First-principles data

Formula & Space group & Case & Method & Calculated smallest direct gap [eV] & experiment \\
\hline
ScInN2 & - & (010) film, about 9 Å thick, with Y for the outermost Sc & HSE & 2.921 & - \\
Mo$_2$S$_3$Se & #11 & 2D sheet, 2 layers & optB88-vdW & 1.537 & - \\
ilmenite-type zinc tin trioxide (0001) surface & #148 & 19.1 Å film & GGA-PBE & 1.626 & bulk ZnSnO3 (R-3): band gap = 3.7 eV (powder, optical absorption) \\
table salt (110) surface & - & 16.1 Å film & PBE+D3(BJ) & 4.318 & bulk NaCl (NaCl structure, Fm-3m): band gap = 8.6 eV \\
ScInO3 & R-3 & (0001) surface, 19.1 Å film & DFT-LDA & 2.854 & - \\
CdHgTe$_2$ & #156 & - & HSE06+D4 & 0.663 & - \\
orthorhombic GeS & Pnma & sheet, 2 layers & HSE06@PBE & 2.111 & bulk GeS (Pnma): smallest direct gap = 1.6 eV (single crystal, room-temperature absorption) \\
monoclinic arsenic(III) telluride (100) surface & - & 20.9 Å film & HSE06@PBE & 0.954 & bulk As2Te3 (C2/m): band gap = 1.0 eV (298 K) \\